Computed values

When Te₂SeO₉ [#164] (at 8 GPa) is calculated with DFT-PBE, the calculated band gap is 0.00 eV.
When Ru₃NiSi₈ [#47] is calculated with MACE-MPA-0 (machine-learned potential) (remark: doubtful: it relaxed to a cell whose proportions differ from the given one's by over 8%), the bulk modulus is 170 GPa.
We ran MACE-MPA-0 (machine-learned potential) on Mo₁₂Pt₂AgAl [#10] (-3% biaxial strain parallel to (010)) and found that its volume is 15.2 Å³/atom.
When TaTi2S4Se2 [P-3m1] is calculated with PET-OMat-S (machine-learned potential) (remark: doubtful: it includes the strain energy of another functional's geometry), the energy of formation is -1.12 eV/atom.
We ran PW91 on wurtzite ZnS and found that its lowest optical phonon at the zone centre (negative if imaginary) is 84.27 cm⁻¹.
When ordered Sc₀.₅Ga₀.₁₂₅Al₀.₃₇₅N [#6] is calculated with mBJ, the calculated smallest direct gap is 1.648 eV.
When MnTe [I-4m2] is calculated with DFT-PBEsol, the lattice constant a is 4.392 Å, the lattice constant c is 6.003 Å, the density is 5.235 g/cm³ and the mean distance to the nearest neighbour is 2.660 Å. Experimentally, MnTe (α, NiAs type, P63/mmc) has a density of 6.14 g/cm³ (from older lattice constants, X-ray lattice constants).
When cubic SrTiO₃ (-3% [111] uniaxial strain) is calculated with rigid-ion Morse (force field), the volume is 11.9 Å³/atom. Measurements on unstrained SrTiO3 (Pm-3m) find a volume of 11.91 Å³/atom (diffraction).